Simulation summary

formula & symmetry & case & functional & remark & ionization energy [eV] & observed \\
\hline
monoclinic SnGe3AsS2Cl & Pm, No. 6 & nanosheet, 1 monolayer & HSE06@PBE & doubtful & 4.46 & - \\
aluminium antimonide & - & (110) surface, 6.5 Å slab & hybrid DFT (HSE06) & - & 5.25 & ionisation energy 5.22 eV ((110) face) \\
rock-salt lithium chloride & - & (001) surface, 15.4 Å slab & DFT (PBEsol) & - & 7.05 & - \\
BiSbSe2Te & R-3m & sheet, 3 layers & DFT-LDA & - & 5.48 & - \\
burnt lime & - & (110) surface, 6.8 Å slab & DFT (PBE) & - & 3.71 & - \\
tetragonal Al5P2As3 & I-4m2, No. 119 & (100) surface, 4.0 Å slab & hybrid DFT (HSE06) & - & 6.15 & - \\
4H-carborundum & - & (10-10) surface, 8.0 Å film with H-terminated surfaces & DFT-LDA & - & 4.99 & - \\
trigonal Hg3S2Te & P3m1, No. 156 & (11-20) surface, 4.4 Å slab & PBE+D3(BJ) & - & 5.33 & - \\